First-principles data

| formula | space group | system | method | remark | result | observed |
|---|---|---|---|---|---|---|
| TiVZr2 | F-43m, No. 216 | using the TiNb2V cell parameters | r2SCAN | - | avg. NN distance r_NN 2.783 angstrom; ⟨d_NN⟩ (Zr site, 8-fold coordination) 2.783 angstrom | - |
| CuIrSc2 | Fm-3m, No. 225 | - | HSE06 | doubtful: it includes the strain energy of another functional's geometry | ΔH_f -0.79 eV per atom | - |
| LiZnAs | P4/nmm | - | PBEsol | - | calculated electronic band gap 0.68 eV | LiZnAs (F-43m): band gap 1.51 eV (300 K, optical absorption edge) |
| AlAsRu | P4/nmm, No. 129 | - | MACE-MPA-0 (machine-learned potential) | - | G_VRH 61.50 GPa; polycrystalline Young's modulus (Hill) 156.0 GPa; C11 205.8 GPa; C12 64.58 GPa; C13 61.17 GPa; C33 226.6 GPa | - |
| LaS2Y | R3m, No. 160 | - | r2SCAN | - | volume 23.7 Å³ per atom | - |
| GaNSr | P4/nmm, No. 129 | - | MACE-MPA-0 (machine-learned potential) | without LO-TO splitting | highest Γ-point phonon frequency 617 1/cm | - |
| Ag2ScSe6Sr2Y | Cm, No. 8 | - | PBEsol | - | density 5.671 g/cm^3; avg. NN distance r_NN 2.739 angstrom; cell length a 17.70 angstrom; b lattice parameter 4.023 angstrom; length of lattice vector c 8.413 angstrom; conventional unit cell angle β 102.5 degrees | - |
| Ruddlesden-Popper barium orthoplumbate | I4/mmm, No. 139 | - | GLLB-SC | - | calculated E_g^dir 3.305 eV | - |
| Al2As4BGa | Amm2, No. 38 | - | PBEsol | - | softest optical mode frequency at q = 0 (negative if unstable) 53.51 1/cm; average κ_L at 300 K 27.12 W/m·K; lattice thermal conductivity (κ_xx + κ_yy + κ_zz)/3 at 300 K with one isotope per element 27.45 W/m·K | - |
| chalcopyrite zinc tin arsenide | - | under uniaxial strain of -2.4% in the [001] direction, other dimensions fixed | GW (G₀W₀@HSE06) | - | calculated electronic band gap 0.84 eV | unstrained ZnSnAs2 (I-42d): band gap 0.7 eV (polycrystal, thermal gap from Arrhenius slope of high-temperature conductivity) |
| HgPbSeTe | P-6m2, No. 187 | - | rVV10 | - | DOS near E_F (about ±0.2 eV) 0.180 states/eV per atom | - |
| Cd2MgS6Zn3 | Pmm2, No. 25 | - | PBEsol | - | transverse elastic wave velocity in the polycrystal 2.425 km/s; Debye temperature from elastic constants 291.8 K | - |
| Si7Zr | Fm-3m, No. 225 | - | GAM | - | volume 12.9 Å³ per atom | - |
| PSbZn | I212121, No. 24 | - | r2SCAN | without LO-TO splitting | highest Γ-point phonon frequency 349 1/cm | - |
| Sn2Te6Ti | P-3m1, No. 164 | - | rVV10 | - | bulk modulus B 32 GPa | - |
| YZrGe | P4/nmm | - | r2SCAN | - | phonon contribution to the basal-plane electrical resistivity at 300 K 45.67 μΩ·cm; ρ_ph(300 K) along c 136.6 μΩ·cm; λ_ep 0.412; electron mean free path (EMFP) at 300 K 3.844 nm | - |
| Al2CuNiPt2 | R3m, No. 160 | sheared by +2.25% between the [1-100] and [11-20] axes | PBEsol | - | softest optical mode frequency at q = 0 (negative if unstable) 57.48 1/cm | - |
| Pd5Sn | C2/m, No. 12 | - | r2SCAN | - | calculated electronic band gap 0.00 eV | - |
| InN3ScY | I4mm, No. 107 | (001) in-plane biaxial strain of -0.8% | PBEsol | - | elastic strain energy 1.695 meV atom⁻¹; mean in-plane stress σ_∥ (positive = tensile) -2.538 GPa | - |
| Ni2B (dinickel boride) | C2/m, No. 12 | - | SevenNet-0 (machine-learned potential) | - | volume 8.9 Å³ per atom | Ni2B (I4/mcm): volume 8.82 Å³/atom (diffraction) |
| Ba3O2P2S6 | P-3m1, No. 164 | - | r2SCAN | doubtful | hole effective mass (harmonic mean over directions) 0.806 mₑ | - |
| HgSiF6 (mercuric hexafluorosilicate) | R-3, No. 148 | - | AM05 | - | softest optical mode frequency at q = 0 (negative if unstable) 103.9 1/cm | - |
| MoNiSi | Imma, No. 74 | - | PET-OMat-S (machine-learned potential) | - | ΔH_f -0.47 eV per atom | - |
| I2LiTl | Cmcm, No. 63 | - | r2SCAN | - | conduction-band effective mass 0.43 mₑ | - |
| ZrNbIn | I4mm | - | mBEEF | - | DOS near E_F (about ±0.2 eV) 1.129 states/eV per atom; mean carrier speed at the Fermi energy 2.427 10⁵ m/s | - |
| Al5As3InP3 | P3m1, No. 156 | (0001) biaxial strain, ε_∥ = -3%, ε_⊥ = 0 | GFN1-xTB (tight binding) | - | softest optical mode frequency at q = 0 (negative if unstable) -29.03 1/cm | - |
| Mg2SSe4Zn3 | R3m, No. 160 | (10-10) in-plane biaxial strain of +1.6% | PBEsol | - | volume 23.5 Å³ per atom | - |
| Au5BiF8 | C2/m, No. 12 | - | HSE06 | - | calculated electronic band gap 1.72 eV | - |
| MgIn2Se4 (magnesium indium selenide) | I-42m, No. 121 | (110) in-plane biaxial strain of -0.8% | HSE06 | without LO-TO splitting | highest Γ-point phonon frequency 285 1/cm | - |
| ordered AlP0.625Sb0.375 | Pm, No. 6 | - | HSE06 | - | softest optical mode frequency at q = 0 (negative if unstable) 49.08 1/cm | - |
| AsBi3Ga3In | Amm2, No. 38 | - | r2SCAN | without LO-TO splitting | highest Γ-point phonon frequency 214 1/cm | - |
| stannite-type Ag2GeS4Zn | - | - | LDA | - | ΔH_f -0.43 eV per atom | Ag2GeS4Zn (phase not stated): formation enthalpy -449.2 kJ/mol, or -0.582 eV/atom (298.15 K, from equilibrium with GeS, GeS2 and ZnS, extrapolated from about 500 K, EMF of galvanic cells) |